First-principles data

Formula	Symmetry	System	Theory	Remark	Result	expt.
Br3 I1 Na1	P-1, no. 2	sulfur incorporated on the bromine sublattice (3-fold site), 1 in every 18 substituted	HSE06	doubtful	theoretical maximum gap around the Fermi energy 1.335 eV	-
WO3 (tungsten trioxide)	P-421m, no. 113	gold incorporated on the tungsten sublattice, 12.5% Au doping	HSE06	doubtful	theoretical maximum gap around the Fermi energy 1.430 eV; total magnetization of the cell 0.500 μ_B; maximum local spin moment 0.103 μ_B	WO3 (P21/c): band gap 2.8 eV (n-type)
Al2 In4 P5 Sb1	P1, no. 1	tin incorporated on the phosphorus sublattice (site 4 of 5), 1 in every 10 substituted	HSE06	doubtful: a missing or small moment may come from starting with too little spin, or none	theoretical maximum gap around the Fermi energy 0.616 eV; total magnetization of the cell 0.000 μ_B; maximum local spin moment 0.000 μ_B	-
Ga2Te5 (digallium pentatelluride)	I4/m, no. 87	tantalum incorporated on the tellurium sublattice (3-fold site), 1 in every 20 substituted	HSE06	-	theoretical maximum gap around the Fermi energy 0.492 eV; theoretical E_gap (HOMO-LUMO) 0.492 eV; total magnetization of the cell 1 μ_B; maximum local spin moment 0.535 μ_B	Ga2Te5 (I4/m): smallest direct gap 1.36 eV (film, optical absorption corrected for scattering)
Ga1 In6 P7	R3, no. 146	selenium incorporated on the phosphorus sublattice (site 3 of 3), 1 in every 14 substituted	mBEEF	-	theoretical maximum gap around the Fermi energy 1.097 eV; theoretical E_gap (HOMO-LUMO) 0.000 eV	-
Cl6 K2 Pu1	C2/m, no. 12	-	HSE06	-	theoretical maximum gap around the Fermi energy 3.294 eV; theoretical E_gap (HOMO-LUMO) 3.294 eV; maximum local spin moment 4.250 μ_B	-
Ba1 Ge7 P12	R-3, no. 148	-	PBEsol	-	theoretical maximum gap around the Fermi energy 0.990 eV; theoretical E_gap (HOMO-LUMO) 0.990 eV	band gap 1.6 eV (powder, diffuse reflectance)
Fe1 La2 Li1 O6	R-3, no. 148	tungsten incorporated on the iron sublattice, 1 in every 4 substituted	r2SCAN+rVV10	not the ground state; doubtful: the run may have ended in a false, metastable or unconverged electronic or spin state	theoretical maximum gap around the Fermi energy 1.411 eV; theoretical E_gap (HOMO-LUMO) 0.000 eV	-
Cl6 Li2 Rb1 Y1	R-3, no. 148	neutral vacant chlorine site, supercell size: 40 atoms	HSE06	-	theoretical maximum gap around the Fermi energy 4.725 eV; theoretical E_gap (HOMO-LUMO) 1.485 eV; total magnetization of the cell 1 μ_B; maximum local spin moment 0.244 μ_B	-
Ba2 O4 V1	P21/c, no. 14	-	CAM-B3LYP	-	theoretical maximum gap around the Fermi energy 5.964 eV; theoretical E_gap (HOMO-LUMO) 5.964 eV; maximum local spin moment 0.757 μ_B	-
As3 Ga2 In2 P1	Pm, no. 6	-	HSE06	-	theoretical maximum gap around the Fermi energy 0.919 eV; theoretical E_gap (HOMO-LUMO) 0.919 eV	-
Ba2 Hf1 O6 Zr1	Fm-3m, no. 225	neutral hafnium interstitial, supercell size: 40 atoms	HSEsol	doubtful: the moment doesn't fit the electron count, so bands are partly filled on this k-mesh	theoretical maximum gap around the Fermi energy 2.877 eV; theoretical E_gap (HOMO-LUMO) 0.000 eV; total magnetization of the cell 1.501 μ_B; maximum local spin moment 0.757 μ_B	-
Cd6 Mg1 S3 Te4	R3m, no. 160	neutral tellurium antisite on the sulfur site (site 1 of 3), supercell size: 42 atoms	HISS	-	theoretical maximum gap around the Fermi energy 1.319 eV; theoretical E_gap (HOMO-LUMO) 1.319 eV	-
Bi2 K1 Rb1 Sn2	P3m1, no. 156	antimony incorporated on the bismuth sublattice (site 2 of 2), 1 in every 8 substituted	HISS	-	theoretical maximum gap around the Fermi energy 0.350 eV; theoretical E_gap (HOMO-LUMO) 0.350 eV	-
Cd4 Hg1 S4 Se1	P1, no. 1	aluminum incorporated on the cadmium sublattice (site 1 of 4), 1 in every 12 substituted	r2SCAN	-	theoretical maximum gap around the Fermi energy 0.897 eV; theoretical E_gap (HOMO-LUMO) 0.000 eV	-
Ge1 O6 Sn2 Zn1	R3, no. 146	copper incorporated on the zinc sublattice, 1 in every 4 substituted	HSE06	-	theoretical maximum gap around the Fermi energy 1.308 eV; theoretical E_gap (HOMO-LUMO) 0.000 eV; total magnetization of the cell 1 μ_B; maximum local spin moment 0.076 μ_B	-